First-principles data

Within PBE+D3(BJ), the (110) cubic NaLiSiH6 surface (F-43m) (7.5 Å thin film) (remark: doubtful: it includes the strain energy of another functional's geometry) is found to have a surface energy σ of 0.5 J/m2. Neutral interstitial cesium in cubic caesium iodide (supercell of 32 atoms) was studied in HSE06, where its calculated max. energy gap near E_F equals 4.275 eV, its calculated electronic gap between occupied and empty levels equals 0.000 eV and its highest spin moment of any atom equals 0.017 Bohr magnetons. Experimentally, undoped CsI (Pm-3m) has a band gap of 6.2 eV. Within PBE, cassiterite (tin(IV) oxide) is found to have a calculated energy gap of 1.0 eV. In experiments on it, the band gap is 3.6 eV (300 K, optical). A nanosheet of MgZnCl4 was studied in revPBE+D3(BJ), where its E_vac − E_VBM equals 7.8 eV. Within LDA, the (10-10) hexagonal NbSiC2 surface (P63mc) (13.8 Å thin film) is found to have a surface energy σ of 1.7 J/m2. Within SevenNet-l3i5 (machine-learned potential), monoclinic Mg2Hg3ZnTe6 (Cm) is found to have an E_form of -0.4 eV per atom. the (11-20) rhombohedral CdGePAs surface (R3m) (6.2 Å thin film) was studied in PBEsol, where its calculated energy gap equals 0.0 eV. Zn substituting for Al in Ba2AlTaO6 (P4/mmm) (1 in 4) was studied in PBEsol, where its calculated max. energy gap near E_F equals 0.930 eV and its calculated electronic gap between occupied and empty levels equals 0.000 eV. the (11-20) wurtzite cadmium monosulfide surface (P63mc) (4.2 Å thin film) was studied in revPBE, where its E_vac − E_VBM equals 6.1 eV. Measurements on CdS (P63mc) find an ionisation energy of 7.21 eV. A neutral vacant gallium site (site 2 of 5) in trigonal Ga5AlAs6 (P3m1) (36-atom supercell, elemental reference states) was studied in SevenNet-0 (machine-learned potential), where its ΔE_f equals 2.2 eV. the (0001) β-trisilicon tetranitride surface (4.4 Å thin film) was studied in PBE (remark: doubtful: it includes the strain energy of another functional's geometry), where its surface energy σ equals 2.8 J/m2. Measurements on Si3N4 (phase not stated) find a mean surface energy of 1.8 J/m² (powder, clean, not oxidised). the (001) rocksalt ytterbium(II) telluride surface (15.6 Å thin film) was studied in LDA (remark: doubtful: it includes the strain energy of another functional's geometry), where its surface energy σ equals 0.5 J/m2. Within r2SCAN+D3(BJ), a bismuth substitutional on tellurium (site 2 of 3) in trigonal Pt4Te7S (P3) (sublattice concentration 1/21) is found to have a mean density of states in a window of roughly ±0.4 eV centred on E_F of 0.329 states/eV per atom. Within PBEsol, a nanosheet of Sb3InGa2Se6Te3 (remark: doubtful: the cell and its end members may not have kept one structure) is found to have an enthalpy of mixing from the two-dimensional end members SbGaSe2Te and SbInSe2Te of the same structure type of -1.296 meV per atom. Within PBE+D3(BJ), a nanosheet of monoclinic WMo3S8 (Cm) (1L) is found to have an E_vac − E_VBM of 5.8 eV. the (11-20) rhombohedral SnCSi6 surface (R3m) (11.2 Å thin film) was studied in r2SCAN+rVV10, where its electron work function equals 4.3 eV. Within HSE06, the (11-20) surface of Al2PSb (R3m) (6.2 Å film) is found to have a calculated energy gap of 0.5 eV. Within HSE06@PBE, trigonal In2AlGaTe4 (P3m1) is found to have a calculated energy gap of 0.9 eV. orthorhombic LiNO2 (Imm2) was studied in PBE, where its lattice parameter a equals 3.288 Å, its cell length b equals 5.144 Å, its lattice constant c equals 5.059 Å, its density equals 2.055 g/cm3, its mean nearest-neighbor separation equals 1.521 Å and its average distance from Li to its 7 nearest neighbors equals 2.294 Å. Within MACE-MPA-0 (machine-learned potential), neutral interstitial gallium in trigonal InGa4AlN6 (P3m1) (36-atom supercell, elemental reference states) is found to have a ΔE_f of 4.9 eV. Within PBE, a neutral vacant germanium site (site 1 of 4) in rhombohedral Ge2Si3 (R3m) (supercell of 40 atoms) is found to have a calculated electronic gap between occupied and empty levels of 0.000 eV. the (010) orthorhombic In2GaSb3 surface (Imm2) (6.8 Å thin film) was studied in r²SCAN, where its surface energy σ equals 0.5 J/m2. Within PBE+D3(BJ), a nanosheet of rhombohedral TiCrI6 (R3) (3L) is found to have a highest spin moment of any atom of 3.074 Bohr magnetons. Within LAK, neutral niobium on the lead site in monoclinic Pb2AlNbO6 (Pm) (supercell of 30 atoms) (remark: doubtful: the moment doesn't fit the electron count, so bands are partly filled on this k-mesh) is found to have a calculated max. energy gap near E_F of 1.676 eV and a calculated electronic gap between occupied and empty levels of 0.000 eV. the (001) FeB-type manganese monoboride surface (8.1 Å thin film) was studied in PET-OMat-S (machine-learned potential), where its surface energy σ equals 3.1 J/m2. the (100) orthorhombic CdHgS2 surface (Pca21) (3.6 Å thin film) was studied in r2SCAN+D3(BJ), where its electron affinity χ equals 4.0 eV. Within RPBE, a (110)-oriented film of MgAg2La (around 10 Å in thickness, indices relative to the ordered structure's axes) is found to have an electron work function of 2.1 eV. Within PBE, the (11-20) trigonal Zn3SeTe2 surface (P3m1) (4.3 Å thin film) is found to have an E_vac − E_VBM of 5.5 eV. Within PBEsol, the (010) β-ruthenium tetraphosphide surface (13.2 Å thin film) (remark: doubtful: it includes the strain energy of another functional's geometry) is found to have a surface energy σ of 1.8 J/m2. Within SevenNet-0 (machine-learned potential), the (010) orthorhombic PtNiGe2 surface (Pmc21) (6.1 Å thin film) is found to have a surface energy σ of 1.2 J/m2. Within LDA, the (110) monoclinic magnesium metavanadate surface (C2/m) (6.5 Å thin film) is found to have an electron affinity χ of 5.2 eV. tetragonal LaPd2Sb2 (P4/nmm) was studied in PBE, where its mean density of states in a window of roughly ±0.4 eV centred on E_F equals 0.419 states/eV per atom.